Calculated properties

AST zeolite SiO2 (Fm-3m)
functional: hybrid DFT (HSE06)
theoretical minimum direct energy gap: 7.28 eV
theoretical band gap in the presence of spin-orbit coupling: 7.28 eV
lab value: SiO2 (P42/mnm): optical gap = 8.75 eV (single crystal, 290 K, optical absorption threshold); SiO2 (phase not stated): band gap = 9.0 eV (300 K)

Sr10Pd (C2/m)
functional: DFT (r2SCAN)
palladium 4d occupation number per atom: 9.7
centre of gravity of the occupied Pd 4d states with respect to the Fermi energy: -3.10 eV

Ce2PuO4Te (P4/mmm)
functional: r2SCAN+U
ε′(633 nm): 7.8
absorptive part ε2 of the complex permittivity for 633 nm light: 0.99

Pt3Zn8 (C2/m)
functional: DFT (r2SCAN)
elastic constant C11: 232 GPa
elastic constant C12: 122 GPa
elastic constant C13: 98.9 GPa
elastic constant C22: 200 GPa
elastic constant C23: 143 GPa
elastic constant C33: 217 GPa